monoclinic Cu6SeS5 (Cm), (010) plane strained biaxially by -2.4% | r2SCAN (remark: doubtful) | energy difference ΔE with respect to the unstrained lattice: 9.269 meV/atom
monoclinic Rb3KCr2O5 (C2/c) | PBE+U | total magnetic moment per atom: 0.00 Bohr magnetons per atom
tetragonal RuCuAl2 (P4/mmm) | PET-OMat-S (machine-learned potential) (remark: without LO-TO splitting) | highest optical phonon frequency at Γ: 412 cm^-1
Cd3ZnSe3Te (P3m1) | PBEsol+D3(BJ) | computed bandgap: 0.58 eV
SrAl2HfO6 (I-42m) | SevenNet-l3i5 (machine-learned potential) (remark: without LO-TO splitting) | highest optical phonon frequency at Γ: 729 cm^-1
hexagonal TiWN2 (P-6m2), constrained to the HfWN2 lattice | r2SCAN | DOS near E_F (about ±0.2 eV): 0.099 states/eV per atom
orthorhombic MgBi2O5 (Cmcm), at 6 GPa | PET-MAD-S 1.6 (machine-learned potential) | cell volume per atom: 14.7 Å³/atom
monoclinic ZrTiO4 (Pc), (010) plane strained biaxially by -3.6% | GW (G0W0 from PBE) | computed bandgap: 4.34 eV [lab value: unstrained ZrTiO4 (alloy, Pbcn): band gap 3.65 eV (diffuse reflectance at room temperature)]